Simulation summary

compound, space group, system, theory, remark, result, experimental value
tetragonal HZO (HfZrO4), P-4m2, "+3% shear, axes [001] and [110]", DFT (PBEsol), -, lowest ω_opt(Γ) (< 0 if imaginary) 101.0 cm^-1, -
Fe3PtNi8, Pmmm, -3% biaxial strain in the (001) plane, MACE-MPA-0 (machine-learned potential), -, V/N 11.3 Å3/atom, -
monoclinic Ga3In2AlN6, Cm, "+1.5% strain along [100], no Poisson relaxation", WC, -, CBM effective mass 0.11 m_0, -
TaNbC2, P-6, at 10 GPa, PET-OMat-S (machine-learned potential), -, V/N 11.9 Å3/atom, -
antifluorite magnesium plumbide, -, under biaxial strain of -0.75% in the (001) plane, DFT (PBEsol), -, elastic strain energy 0.763 meV per atom; average in-plane stress (tensile positive) -0.609 GPa, -
monoclinic Sn4CuPdNi2, P2/m, -, DFT (PBEsol), -, average of the 8 shortest interatomic distances from the Pd site 2.673 angstrom, -
monoclinic Mo3TaCN, Cm, "(001) biaxial strain, ε∥ = +2.25%, ε⊥ = 0", PET-OMat-S (machine-learned potential), -, elastic strain energy 22.00 meV per atom; average in-plane stress (tensile positive) 11.77 GPa, -
orthorhombic SnSrBa, Imm2, -, DFT (PBE), -, heat of formation -0.46 eV/atom, -
tetragonal Sn2PbBaO6, P4/mmm, uniaxially strained by -1% along [100], SevenNet-l3i5 (machine-learned potential), -, V/N 14.3 Å3/atom, -
rhombohedral Co3PtSiS2, R-3m, -, RPBE, doubtful: it includes the strain energy of another functional's geometry, heat of formation 0.05 eV/atom, -
trigonal Sn2TiS5Se, P3m1, "+2.25% strain along [0001], no Poisson relaxation", PBE+D3(BJ), doubtful: the gap is so narrow that the bands may be crossed or inverted, calculated electronic band gap 0.05 eV, -
monoclinic TaNb2TiO8, Pm, under biaxial strain of +1.6% in the (010) plane, r2SCAN meta-GGA, -, V/N 11.7 Å3/atom, -
α-GaPO4, P3121, -, r2SCAN+D3(BJ)-ATM, -, V/N 12.6 Å3/atom, "volume 12.74 Å³/atom (293 K, diffraction)"
tetragonal Zr2BiNaO6, P4mm, -, r2SCAN meta-GGA, -, calculated direct band gap 3.341 eV, -
MoWS4, -, 2D sheet, DFT (PBE), -, CBM depth below vacuum 4.10 eV, -
hexagonal SiSn, P6_3mc, -, DFT (PBE), doubtful: the gap is so narrow that the bands may be crossed or inverted, calculated electronic band gap 0.12 eV, -